Mg2HgBeTe4 (P3m1) was studied in SevenNet-0 (machine-learned potential), where its lowest optical phonon at the zone centre (negative if imaginary) equals 22.16 cm⁻¹.

Within AM05, Ge₃Sn₈C (No. 156) (+3% biaxial strain in (0001), no Poisson relaxation) is found to have a density of states within about 0.4 eV of the Fermi level of 0.176 states/eV per atom.

BiSeI (No. 11) (+1% biaxial strain in (100), no Poisson relaxation) was studied in rev-vdW-DF2, where its hole mass (harmonic mean over directions) equals 0.996 m_e, its energy relative to the unstrained cell equals 1.142 meV/atom and its mean in-plane stress, positive in tension equals 0.523 GPa.

Within PBEsol, CoNi₃PtGe (No. 156) is found to have a theoretical band gap of 0.00 eV.

Within PET-OMat-S (machine-learned potential), GdCoIn5 (P4/mmm) is found to have a bulk modulus of 65 GPa.

rocksalt TaC (+1.6% uniaxial strain parallel to [110]) was studied in BLYP, where its volume equals 11.7 Å³/atom. Experiment gives unstrained TaC (Fm-3m) a volume of 11.04 Å³/atom (diffraction).

Within MS1, Na₂ZrSeO₆ (No. 148) (+2% biaxial strain parallel to (0001)) is found to have a volume of 11.5 Å³/atom.

Gd2Rh3Al (R-3m) (at 7.5 GPa) was studied in HSE06, where its density of states within about 0.2 eV of the Fermi level equals 0.297 states/eV per atom, its spin polarisation near the Fermi level equals 18.65 % and its largest spin moment on one atom equals 7.112 μB.

RbFeO6I (P312) (at 5 GPa) was studied in r2SCAN, where its onset of strong absorption (10 per μm) equals 2.717 eV and its refractive index at 589 nm equals 2.346.

Within B1WC, Ti2Pt2InSb (I-42d) (+2.4% biaxial strain in the (001) plane) is found to have a theoretical band gap of 1.43 eV.

L12 TiCo3 (Pm-3m) (+3% biaxial strain in the (110) plane) was studied in MVS (remark: doubtful), where its density of states within about 0.2 eV of the Fermi level equals 0.984 states/eV per atom, its mean Fermi velocity equals 2.422 10⁵ m/s, its spin polarisation near the Fermi level equals -92.21 % and its largest spin moment on one atom equals 1.349 μB.

Within PBEsol, Cs₂RbRhO₆ (No. 225) (-1% biaxial strain parallel to (001)) is found to have a theoretical band gap of 0.00 eV.

tetragonal perovskite KNbO₃ was studied in HSE06, where its theoretical band gap equals 2.95 eV.

OsPt₄Ni₃ (No. 139) was studied in r2SCAN, where its bulk modulus equals 250 GPa.

Within HSE06, Ti₂Rh (No. 139) (-1.5% uniaxial strain parallel to [001]) is found to have a density of states within about 0.2 eV of the Fermi level of 0.312 states/eV per atom, a mean Fermi velocity of 5.605 10⁵ m/s, an energy relative to the unstrained cell of 2.377 meV/atom and a uniaxial stress, positive in tension of -3.323 GPa.

Within HSE06, LaNd2SnO (P4/mmm) (+1% biaxial strain in the (001) plane) (remark: doubtful: the run may have ended in a false, metastable or unconverged electronic or spin state) is found to have a density of states within about 0.2 eV of the Fermi level of 0.795 states/eV per atom, a spin polarisation near the Fermi level of 45.49 %, a largest spin moment on one atom of 3.165 μB and an energy relative to the unstrained cell of 48.47 meV/atom.

Within mBJ, Al₄SnSiS₂ (No. 82) is found to have a theoretical smallest direct gap of 1.753 eV.

Within SevenNet-0 (machine-learned potential), CrMnF₆ (No. 148) is found to have a lowest optical phonon at the zone centre (negative if imaginary) of -275.1 cm⁻¹.

Within r2SCAN, Zr₂MoGa₂ (No. 127) is found to have a volume of 18.1 Å³/atom.

Mg₅HgSTe₅ (No. 25) was studied in PBEsol, where its formation energy equals -0.78 eV/atom.

Within PBEsol, Co₈PtIr (No. 156) is found to have a density of 12.40 g/cm³, a mean distance to the nearest neighbour of 2.443 Å, a lattice constant a of 2.568 Å, a lattice constant c of 20.12 Å and a mean distance from the Pt site to its 12 nearest neighbours of 2.607 Å.

Bi₂InS₄I (No. 12) was studied in PBEsol, where its theoretical band gap equals 1.43 eV.

Within r2SCAN, CaZrPI (No. 160) (same cell size and shape as SrZrPI) is found to have a mean Fermi velocity of 1.479 10⁵ m/s.

Cu₈Pb (No. 139) was studied in r2SCAN, where its formation energy equals 0.13 eV/atom.

MgAg₂TiSe₄ (No. 82) was studied in BEEF-vdW, where its elastic constant C13 equals 37.21 GPa, its elastic constant C33 equals 50.20 GPa, its elastic constant C44 equals 12.57 GPa, its Poisson's ratio (Hill average) equals 0.387, its longitudinal speed of sound in a polycrystal equals 3.490 km/s and its transverse speed of sound in a polycrystal equals 1.500 km/s.

Within PBEsol, Pd (No. 225) is found to have a density of states within about 0.2 eV of the Fermi level of 2.199 states/eV per atom, a mean Fermi velocity of 3.002 10⁵ m/s, a shear modulus (Hill average) of 54.04 GPa, a Young's modulus (Hill average) of 149.1 GPa, an elastic constant C11 of 247.2 GPa and an elastic constant C12 of 184.2 GPa. In the lab, it shows a shear modulus of 48.3 GPa, a Young's modulus of 112 GPa, a C11 of 227.1 GPa (cubic, single crystal) and a C12 of 176.1 GPa (fcc, 0 K).

Within HSE06+D3(BJ), C₁₂H₂₄MnN₆O₂S₄ (No. 14) is found to have a largest spin moment on one atom of 4.566 μB.

Within LAK, PbBi₂O₆ (No. 162) (same cell size and shape as CaBi₂O₆) is found to have a theoretical smallest direct gap of 1.099 eV.

CaTlInPbBr₆ (No. 146) was studied in HSE06, where its theoretical smallest direct gap equals 3.936 eV and its hole mass (harmonic mean over directions) equals 4.932 m_e.

Sr₂CdGeN (No. 11) was studied in PET-OMat-S (machine-learned potential), where its volume equals 25.7 Å³/atom.

CoCu₂Ti₄ (No. 166) was studied in PBEsol, where its theoretical band gap equals 0.00 eV.

Within PBEsol, MgCdZnSe₃ (No. 186) (6 GPa) is found to have a hole mass (harmonic mean over directions) of 0.348 m_e and a median energy of the optical transitions of 5.548 eV.